First-principles data

Formula & Symmetry & Case & Functional & Remark & Result & measured \\
\hline
CrGa2Bi2 & Ibam & - & PBEsol+DMFT & - & maximum dynamically screened moment of a d shell in the paramagnetic state 2.279 μ_B; largest instantaneous d-electron local moment 2.875 μ_B & - \\
YLuH2O2S2 & Pm & - & HSE06 & - & electron band mass 1.32 m_e & - \\
Mn3Pt & P-4m2 & - & WC & - & DOS near EF (about ±0.4 eV) 1.050 states/eV per atom; largest single-site spin moment (m_max) 2.615 μ_B & Mn3Pt (phase not stated): ordered moment 3 μB (for Mn, 77 K, atomically ordered) \\
LiLa2RuO6 & P21/c & +1.2% biaxial strain in the (001) plane & SevenNet-l3i5 (machine-learned potential) & - & V/N 12.9 A^3/atom & unstrained LiLa2RuO6 (P21/c): volume 12.20 Å³/atom (diffraction) \\
LiSnNO & Pmmn & - & HSE06 & - & computed energy gap 2.38 eV & - \\
PdAg2Zn2 & R-3m & - & PBEsol & - & V/N 14.9 A^3/atom & - \\
K4Au2PBi & Amm2 & - & DD-r²SCANH & - & computed energy gap 1.79 eV & - \\
LiHfIrSi & F-43m & - & r2SCAN & - & computed Eg (direct) 2.617 eV & - \\
SrMgZrVO6 & F-43m & - & LDA & doubtful: it includes the strain energy of another functional's geometry & ΔEf -3.04 eV per atom & - \\
BaCa2Zn2MgCd & R3m & - & LDA & doubtful: it includes the strain energy of another functional's geometry & ΔEf -0.12 eV per atom & - \\
MgCrCo2B4 & Pmmm & - & HISS & - & computed energy gap 0.00 eV & - \\
Cs2SiH6 & Fm-3m & -1% uniaxial deformation along [001] & LDA & doubtful & orientationally averaged effective hole mass (harmonic average) 1.493 m_e & - \\
CaB4O7 & Cmcm & - & LDA & - & computed Eg (direct) 6.767 eV & - \\
TeO2Cl2 & P4/mmm & - & r²SCAN+D3(BJ) & - & density ρ 3.409 g/cm^3; average nearest-neighbor distance ⟨dNN⟩ 2.059 angstrom; cell length a 3.782 angstrom; lattice parameter c 7.848 angstrom; Cl-site bond distance averaged over the first neighbor shell 2.310 angstrom & - \\
CuSn2Zn3O6 & P4mm & - & SG4 & - & DOS near EF (about ±0.4 eV) 0.320 states/eV per atom & - \\
V7Co & I4/mmm & - & r2SCAN & - & V/N 12.7 A^3/atom & - \\
BaPdNiAl5 & Imm2 & - & LDA & - & DOS near EF (about ±0.2 eV) 0.334 states/eV per atom & - \\
CSi4 & Imm2 & - & r2SCAN & - & maximum distance from C to its first-shell neighbors 2.024 angstrom & - \\
V3Zn2 & I4/mmm & - & PET-MAD-S 1.6 (machine-learned potential) & - & ΔEf -0.07 eV per atom & - \\
ScCu2Co & P4/mmm & - & vdW-DF2 & - & V/N 14.5 A^3/atom & - \\
Tl4SnSe8 & R3m & - & PBEsol & - & ΔEf -0.13 eV per atom & - \\
Al6Se5S & P3m1 & biaxially strained by -1.5% in the (0001) plane & LDA & - & computed energy gap 1.36 eV & - \\
Y5Ti3N8 & R-3m & - & HSE06 & - & V/N 12.3 A^3/atom & - \\
V10MnCuSi4 & I-42m & at 20 GPa & r2SCAN & - & V/N 11.5 A^3/atom & - \\